Al₄Cu₂Ti (R3m, No. 160) | r2SCAN+rVV10 | volume per atom: 15 A^3/atom
Zn₂Ag₈SrBa (P-6m2, No. 187) | HSE | volume per atom: 22 A^3/atom
MoRb₂O₂S₂ (C2/c, No. 15) | r²SCAN | volume per atom: 26 A^3/atom
HfTl₂Br₂I₄ (C2/m, No. 12) | GGA-PBEsol | volume per atom: 36 A^3/atom
Au₂Y₃Ge₄ (C2/m, No. 12) | GGA-PBEsol | volume per atom: 21 A^3/atom
CrNb₂ZrC₄ (R3m, No. 160) | GGA-PBEsol | volume per atom: 11 A^3/atom
Ag4Au4Al (Cm) | r2SCAN+SOC | volume per atom: 17 A^3/atom
As2PS6 (P-31m) | r2SCAN+rVV10 | volume per atom: 20 A^3/atom
ramsdellite TiO2 (Pnma) | r²SCAN | volume per atom: 11 A^3/atom [lab value: volume = 11.43 Å³/atom (diffraction)]
AgLa₂P₂O (C2/m, No. 12) | r2SCAN+D3(BJ) | volume per atom: 21 A^3/atom
Zn₄Cd₂Mg₂Te₃Se₅ (Pm, No. 6) | PET-OMat-S+D3(BJ) (machine-learned potential) | volume per atom: 27 A^3/atom
HoNi2Ge2 (I4/mmm) | SevenNet-l3i5 (machine-learned potential) (remark: not the ground state) | volume per atom: 16 A^3/atom
Ni₃Pt₂Fe₃Mn₂ (P4mm, No. 99) | GGA-PBEsol (remark: not the ground state) | volume per atom: 12 A^3/atom
Ga₂Cu₂SeTe₃ (Cm, No. 8) | GGA-PBEsol | volume per atom: 26 A^3/atom
NbIr3 (P63/mmc) | GGA-PBEsol | volume per atom: 15 A^3/atom [lab value: NbIr3 (Pm-3m): volume = 14.75 Å³/atom (diffraction)]
In₃Sc₆Cd₂Mg (C2/m, No. 12) | PET-MAD-S 1.6 (machine-learned potential) | volume per atom: 22 A^3/atom